Within r2SCAN, trigonal NbTaC in P3m1, #156 is found to have a shear modulus of 129 GPa and a Young's modulus of 330 GPa.
IrSiSe in P21/c was studied in r2SCAN, where its shear modulus equals 101 GPa and its Young's modulus equals 251 GPa.
hexagonal Al7C3N3 in P6_3mc, #186 was studied in r2SCAN, where its shear modulus equals 113 GPa and its Young's modulus equals 281 GPa.
Within PBEsol, orthorhombic Na7O6P in Pna2_1, #33 is found to have a shear modulus of 21 GPa and a Young's modulus of 56 GPa.
hexagonal Zr2KO2N in P6_3/mmc, #194 was studied in r2SCAN, where its shear modulus equals 74 GPa and its Young's modulus equals 189 GPa.
Within r2SCAN, orthorhombic In2Zn8O11 in Immm, #71 is found to have a shear modulus of 46 GPa and a Young's modulus of 124 GPa.
Within r2SCAN, orthorhombic Al8AcBa3 in Pmma, #51 is found to have a shear modulus of 30 GPa and a Young's modulus of 73 GPa.
fcc Ir was studied in PBEsol, where its shear modulus equals 245 GPa and its Young's modulus equals 606 GPa. Experimentally, it has a shear modulus of 209 GPa (fcc) and a Young's modulus of 528 GPa.